Simulation summary

DFT (LDA) gives chalcopyrite ZnSiP2 an isotropic shear modulus of 58.4 GPa, a Young's modulus of a randomly oriented polycrystal of 146 GPa, an isotropic Poisson ratio ν of 0.252, a c11 of 152 GPa, a c12 of 68.7 GPa and a c13 of 72.5 GPa.
MS2 gives HgIn2Te4 (I-42m) an isotropic shear modulus of 14.0 GPa, a Young's modulus of a randomly oriented polycrystal of 35.3 GPa, an isotropic Poisson ratio ν of 0.259, a c11 of 36.9 GPa, a c12 of 22.2 GPa and a c13 of 17.1 GPa. Experimentally, it has a C11 of 43.1 GPa (defect stannite, single crystal, 77 K, ultrasonic), a C12 of 25.4 GPa (defect stannite, single crystal, ultrasonic pulse superposition) and a C13 of 21.8 GPa (defect stannite, single crystal, ultrasonic pulse superposition).
HSEsol gives hausmannite (Mn3O4) an isotropic shear modulus of 53.4 GPa, a Young's modulus of a randomly oriented polycrystal of 144 GPa, an isotropic Poisson ratio ν of 0.344, a c11 of 295 GPa, a c12 of 92.1 GPa and a c13 of 114 GPa.
optB86b-vdW gives wurtzite CuH an isotropic shear modulus of 33.0 GPa, a Young's modulus of a randomly oriented polycrystal of 90.1 GPa, an isotropic Poisson ratio ν of 0.367, a c11 of 157 GPa, a c12 of 92.7 GPa and a c13 of 89.9 GPa.
OFR2 predicts that rocksalt NaF has an isotropic shear modulus of 35.7 GPa, a Young's modulus of a randomly oriented polycrystal of 87.6 GPa, an isotropic Poisson ratio ν of 0.228, a c11 of 119 GPa, a c12 of 21.2 GPa and a c13 of 21.2 GPa. In the lab, NaF (Fm-3m) shows a shear modulus of 31.2 GPa (isotropic average of measured elastic constants), a Young's modulus of 76.99 GPa (NaCl structure, polycrystal, 298 K, Voigt-Reuss-Hill average of single-crystal constants, from single-crystal elastic constants), a Poisson's ratio of 0.233 (298 K, adiabatic, Hill average of single-crystal elastic constants, ultrasonic), a C11 of 97 GPa and a C12 of 24.3 GPa (NaCl structure, single crystal, 298 K, adiabatic, ultrasonic).
BLYP gives xenotime HoPO4 an isotropic shear modulus of 62.4 GPa, a Young's modulus of a randomly oriented polycrystal of 162 GPa, an isotropic Poisson ratio ν of 0.295, a c11 of 238 GPa, a c12 of 25.0 GPa and a c13 of 90.1 GPa. Measurements on HoPO4 (I41/amd) find a Young's modulus of 170 GPa (polycrystal, 98% dense) and a Poisson's ratio of 0.299 (polycrystal, 98% dense).
DFT-PBEsol predicts that body-centered cubic Li has an isotropic shear modulus of 4.45 GPa, a Young's modulus of a randomly oriented polycrystal of 12.1 GPa, an isotropic Poisson ratio ν of 0.353, a c11 of 14.7 GPa, a c12 of 13.1 GPa and a c13 of 13.1 GPa. Measurements on it find a shear modulus of 4 GPa (298 K, Hill average of elastic constants measured by nanoindentation), a Young's modulus of 10.7 GPa (298 K, Hill average of elastic constants measured by nanoindentation), a Poisson's ratio of 0.359 (bcc), a C11 of 13.5 GPa (cubic, single crystal, 298 K, adiabatic) and a C12 of 11.4 GPa (single crystal, 298 K, adiabatic).
BLYP predicts that CsCl-type TiFe has an isotropic shear modulus of 84.3 GPa, a Young's modulus of a randomly oriented polycrystal of 219 GPa, an isotropic Poisson ratio ν of 0.296, a c11 of 352 GPa, a c12 of 92.3 GPa and a c13 of 92.3 GPa. As measured, it has a C11 of 310 GPa (B2 (CsCl type), ultrasonic resonance and velocity) and a C12 of 86 GPa (B2 (CsCl type), ultrasonic resonance and velocity).
DFT-PBE predicts that calcite-type ZnCO3 has an isotropic shear modulus of 47.0 GPa, a Young's modulus of a randomly oriented polycrystal of 124 GPa, an isotropic Poisson ratio ν of 0.319, a c11 of 223 GPa, a c12 of 105 GPa and a c13 of 67.6 GPa.
r2SCAN+D4 predicts that PdH (Fm-3m) has an isotropic shear modulus of 49.3 GPa, a Young's modulus of a randomly oriented polycrystal of 137 GPa, an isotropic Poisson ratio ν of 0.387, a c11 of 240 GPa, a c12 of 183 GPa and a c13 of 183 GPa.
hybrid DFT (HSE06) gives zincblende CuBr an isotropic shear modulus of 11.7 GPa, a Young's modulus of a randomly oriented polycrystal of 32.1 GPa, an isotropic Poisson ratio ν of 0.370, a c11 of 50.2 GPa, a c12 of 36.9 GPa and a c13 of 36.9 GPa. When it is measured, the C11 is 43.5 GPa and the C12 is 34.9 GPa.
revPBE predicts that KI (Fm-3m) has an isotropic shear modulus of 4.81 GPa, a Young's modulus of a randomly oriented polycrystal of 12.1 GPa, an isotropic Poisson ratio ν of 0.255, a c11 of 17.2 GPa, a c12 of 3.7 GPa and a c13 of 3.7 GPa. Measurements on it find a shear modulus of 5.96 GPa (NaCl structure, polycrystal, 298 K, Voigt-Reuss-Hill average of single-crystal constants, from single-crystal elastic constants), a Young's modulus of 14 GPa, a Poisson's ratio of 0.3, a C11 of 26.7 GPa (single crystal, 293 K, ultrasonic) and a C12 of 4.3 GPa (rocksalt).
revTPSS gives CuInTe2 (No. 122) an isotropic shear modulus of 19.7 GPa, a Young's modulus of a randomly oriented polycrystal of 52.0 GPa, an isotropic Poisson ratio ν of 0.319, a c11 of 64.4 GPa, a c12 of 40.0 GPa and a c13 of 39.6 GPa. When it is measured, the Young's modulus is 64 GPa (chalcopyrite, ultrasound) and the Poisson's ratio is 0.313.
optB86b-vdW predicts that CdSiP2 chalcopyrite has an isotropic shear modulus of 38.8 GPa, a Young's modulus of a randomly oriented polycrystal of 100 GPa, an isotropic Poisson ratio ν of 0.289, a c11 of 118 GPa, a c12 of 57.6 GPa and a c13 of 63.7 GPa.
AM05 predicts that calcite CaCO3 has an isotropic shear modulus of 32.4 GPa, a Young's modulus of a randomly oriented polycrystal of 85.0 GPa, an isotropic Poisson ratio ν of 0.313, a c11 of 149 GPa, a c12 of 58.3 GPa and a c13 of 53.4 GPa. When it is measured, the shear modulus is 32 GPa (295 K, Voigt-Reuss-Hill average of measured elastic constants), the Young's modulus is 84 GPa (calcite, polycrystal, quasi-isotropic average), the Poisson's ratio is 0.31 (calcite), the C11 is 148.06 GPa (calcite, single crystal, 300 K), the C12 is 54.2 GPa (calcite, single crystal) and the C13 is 51.1 GPa (calcite).
LAK predicts that rocksalt HfC (No. 225) has an isotropic shear modulus of 198 GPa, a Young's modulus of a randomly oriented polycrystal of 470 GPa, an isotropic Poisson ratio ν of 0.185, a c11 of 532 GPa, a c12 of 107 GPa and a c13 of 107 GPa. In the lab, it shows a shear modulus of 179 GPa (rock salt), a Young's modulus of 461 GPa (room-temperature experiment of Brown et al. 1966), a Poisson's ratio of 0.17 (298 K), a C11 of 500 GPa (B1 NaCl, 298 K) and a C12 of 114 GPa (B1 NaCl, 298 K).
r2SCAN+D4 predicts that chalcopyrite ZnGeAs2 has an isotropic shear modulus of 44.6 GPa, a Young's modulus of a randomly oriented polycrystal of 111 GPa, an isotropic Poisson ratio ν of 0.243, a c11 of 113 GPa, a c12 of 51.1 GPa and a c13 of 52.1 GPa.
vdW-DF2 gives altaite (PbTe) an isotropic shear modulus of 20.2 GPa, a Young's modulus of a randomly oriented polycrystal of 50.2 GPa, an isotropic Poisson ratio ν of 0.243, a c11 of 84.0 GPa, a c12 of 6.9 GPa and a c13 of 6.9 GPa. In experiments on it, the shear modulus is 23.1 GPa, the Young's modulus is 56 GPa (cubic, polycrystal, 293 K, isotropic average from single-crystal data), the Poisson's ratio is 0.28 (300 K, from measured sound speeds, ultrasonic pulse-echo), the C11 is 125.8 GPa (10 K, measured by Houston et al.) and the C12 is 7.68 GPa (302 K, ultrasonic pulse-echo).
vdW-DF-cx gives hexagonal CrH (P63/mmc) an isotropic shear modulus of 168 GPa, a Young's modulus of a randomly oriented polycrystal of 416 GPa, an isotropic Poisson ratio ν of 0.238, a c11 of 458 GPa, a c12 of 179 GPa and a c13 of 154 GPa.
r2SCAN+D4 gives diamond-cubic Ge (Fd-3m) an isotropic shear modulus of 55.9 GPa, a Young's modulus of a randomly oriented polycrystal of 134 GPa, an isotropic Poisson ratio ν of 0.196, a c11 of 129 GPa, a c12 of 45.8 GPa and a c13 of 45.8 GPa. Experiment gives it a shear modulus of 54.8 GPa, a Young's modulus of 133 GPa (single crystal, 298 K, whisker, along its axis), a Poisson's ratio of 0.207 (isotropic average of measured elastic constants), a C11 of 129.8 GPa (single crystal, 298 K) and a C12 of 48.2 GPa (single crystal).
HSE06+D3 predicts that hcp Hf (No. 194) has an isotropic shear modulus of 76.8 GPa, a Young's modulus of a randomly oriented polycrystal of 189 GPa, an isotropic Poisson ratio ν of 0.232, a c11 of 218 GPa, a c12 of 70.7 GPa and a c13 of 63.9 GPa. Experiment gives it a shear modulus of 56 GPa (293 K), a Young's modulus of 138 GPa (hexagonal, 298 K), a Poisson's ratio of 0.26 (293 K), a C11 of 188.1 GPa (hexagonal, single crystal, 298 K), a C12 of 77.2 GPa (single crystal, 298 K) and a C13 of 66 GPa.
DFT (r2SCAN) predicts that cubic NbC has an isotropic shear modulus of 215 GPa, a Young's modulus of a randomly oriented polycrystal of 524 GPa, an isotropic Poisson ratio ν of 0.221, a c11 of 679 GPa, a c12 of 130 GPa and a c13 of 130 GPa. In experiments on NbC (Fm-3m), the shear modulus is 200 GPa (cubic, 293 K), the Young's modulus is 488 GPa (room-temperature experiment of Brown et al. 1966), the Poisson's ratio is 0.21 (fcc), the C11 is 620 GPa (rock salt, single crystal) and the C12 is 200 GPa (rock salt, single crystal).
LAK predicts that B2 CsI has an isotropic shear modulus of 8.05 GPa, a Young's modulus of a randomly oriented polycrystal of 20.5 GPa, an isotropic Poisson ratio ν of 0.271, a c11 of 27.1 GPa, a c12 of 8.8 GPa and a c13 of 8.8 GPa. In experiments on it, the shear modulus is 7.2 GPa, the Young's modulus is 18 GPa (cubic, 293 K, polycrystal average from single-crystal data), the Poisson's ratio is 0.27 (cubic, polycrystal, 293 K), the C11 is 24.6 GPa (300 K) and the C12 is 6.61 GPa (CsCl type, single crystal, 298 K).
r2SCAN0 predicts that diamond (C) has an isotropic shear modulus of 582 GPa, a Young's modulus of a randomly oriented polycrystal of 1243 GPa, an isotropic Poisson ratio ν of 0.0678, a c11 of 1174 GPa, a c12 of 132 GPa and a c13 of 132 GPa. As measured, it has a shear modulus of 530.6 GPa (diamond, 300 K), a Young's modulus of 1000 GPa (diamond, 298 K), a Poisson's ratio of 0.07 (diamond, indenter), a C11 of 1079 GPa (diamond, single crystal, 298 K) and a C12 of 125 GPa (diamond, 300 K).